Computed values

orthorhombic C2N2O3 (Pnma) by MS-PBEl (remark: doubtful: it includes the strain energy of another functional's geometry) → energy of formation 0.56 eV per atom
FeNbF6 (Fm-3m), no spin by PBEsol → volume 14.9 Å³ per atom [experimental value: FeNbF6 (R-3): volume = 14.92 Å³/atom (diffraction)]
orthorhombic W3Co3Pt2 (Pmm2) by r²SCAN-L → net moment 0.59 μB per atom
cubic VCu3 (Fm-3m) by PBEsol → bulk modulus 183 GPa
trigonal Zr2SnS6 (P-3m1), -3.6% biaxial strain in the (0001) plane, other dimensions held by AK13 → mean electron mass 0.67 electron masses
orthorhombic MgZnS2 (Pmc2_1), -2.4% uniaxial strain along [010] by HSE06 → volume 21.1 Å³ per atom
GaB5P6 (P3m1), +1.5% biaxial strain in the (10-10) plane by GFN1-xTB (tight binding) → energy relative to the unstrained cell 6.095 meV/atom, mean in-plane stress, positive in tension 4.432 GPa
baddeleyite-type hafnium oxide, +4.5% shear strain between [010] and [001] by WC → computed smallest direct gap 3.988 eV [experimental value: unstrained HfO2 (monoclinic, P21/c): smallest direct gap = 5.61 eV (powder, 300 K, diffuse reflectance)]